When a (001)-oriented film of Au5Zn2Ga2 (roughly 10 angstroms thick, using the ordered phase's crystallographic axes, outermost gold atoms replaced by silver) is calculated with PBEsol, the calculated bandgap is 0.00 eV.
When a sheet of SbSeCl (P21/m) (3 layers) is calculated with PBEsol+D3(BJ), the calculated bandgap is 0.86 eV.
We ran HSE06 on the TaNbNi(110) surface (Fmmm, No. 69) (slab thickness = 6.3 Å) and found that its calculated bandgap is 0.00 eV.
When Au2SeCl2 (P-1, No. 2) is calculated with HISS, the calculated bandgap is 0.60 eV.
We ran HSE06 on the (110) surface of YAgCu (I4mm) (5.0 Å film) and found that its calculated bandgap is 0.00 eV.
We ran PBEsol on Ti3NbC2N2 (R3m, No. 160) and found that its calculated bandgap is 0.00 eV.
We ran BLYP on TaV2Ni (Ama2, No. 40) and found that its calculated bandgap is 0.00 eV.
We ran PBEsol on the calcium stannate(10-11) surface (R-3, No. 148) (slab thickness = 18.2 Å) and found that its calculated bandgap is 2.17 eV. Measurements on bulk CaSnO3 (R-3) find a band gap of 4.4 eV (powder, optical absorption).